First-principles data

## Ga8P3As3Sb2 (Amm2), neutral Ga vacancy (next to 4 As), 32-atom cell
HSE06 results
theoretical largest E$_g$ near the Fermi energy: 0.923 eV
theoretical occupied-unoccupied gap: 0.000 eV

## Ga$_2$Al$_3$N$_5$ (C2/m), carbon substitutional on nitrogen (C$_\text{N}$) (site 2 of 3), 1 in 20
HISS results
theoretical largest E$_g$ near the Fermi energy: 2.795 eV
M$_{tot}$ per cell: 1 Bohr magnetons
largest atomic spin magnetic moment: 0.418 Bohr magnetons
lab value: Al0.6Ga0.4N (alloy, wurtzite, P63mc): band gap = 4.72 eV (film, 295 K, optical transmission)

## MgHg$_2$Zn$_2$Se$_5$ (I$\bar{4}$m2), cadmium substitutional on zinc (Cd$_\text{Zn}$), 1 in 10
HSE06 results
theoretical largest E$_g$ near the Fermi energy: 1.319 eV
theoretical occupied-unoccupied gap: 1.319 eV

## Cd$_3$Zn$_2$S$_2$Te$_3$ (Imm2), neutral cadmium interstitial (Cd$_\text{i}$), 30-atom cell
r²SCAN+D3(BJ) results
theoretical largest E$_g$ near the Fermi energy: 0.299 eV
theoretical occupied-unoccupied gap: 0.000 eV

## Ga$_6$Al$_2$NP$_7$ (Cm)
HSE06 results
theoretical largest E$_g$ near the Fermi energy: 0.527 eV
theoretical occupied-unoccupied gap: 0.527 eV

## alpha-BiI
GW (G₀W₀@r²SCAN) results
theoretical largest E$_g$ near the Fermi energy: 1.372 eV
theoretical occupied-unoccupied gap: 1.372 eV
lab value: band gap = 0.17 eV (roughly, a direct gap, at 80 K, by angle-resolved photoemission, on a single crystal)

## Ba3Ga3Si2NbO14 (P321), H substituting for O (site 1 of 3), 7.14% H
r²SCAN+D3(BJ) results
remark: doubtful: the cells may be in different spin or electronic states, so their differences needn't come from the stated change
theoretical largest E$_g$ near the Fermi energy: 4.055 eV

## MgMnO2 (C2/m)
r²SCAN+rVV10 results
theoretical largest E$_g$ near the Fermi energy: 2.117 eV
theoretical occupied-unoccupied gap: 2.117 eV

## Sr$_7$H$_{12}$Br$_2$ (P$\bar{6}$)
HSE06 results
theoretical largest E$_g$ near the Fermi energy: 4.781 eV
theoretical occupied-unoccupied gap: 4.781 eV

## HgO (P3221), Be substituting for Hg, 16.7% Be
evGW0@r²SCAN results
theoretical largest E$_g$ near the Fermi energy: 2.858 eV
theoretical occupied-unoccupied gap: 2.858 eV
lab value: undoped HgO (montroydite, Pnma): band gap = 1.9 eV

## GeO$_2$ (I$\bar{4}$), phosphorus substitutional on oxygen (P$_\text{O}$) (site 2 of 2), 1 in 24
r2SCAN results
theoretical largest E$_g$ near the Fermi energy: 2.042 eV
theoretical occupied-unoccupied gap: 2.042 eV
lab value: undoped GeO2 (rutile, P42/mnm): band gap = 4.68 eV (10 K, optical absorption)

## LiNbO3-type ZnSnO$_3$ (R3c), niobium substitutional on zinc (Nb$_\text{Zn}$), 1 in 8
r²SCAN+rVV10 results
theoretical largest E$_g$ near the Fermi energy: 1.292 eV
theoretical occupied-unoccupied gap: 0.000 eV
lab value: undoped ZnSnO3 (R3c): band gap = 3.4 eV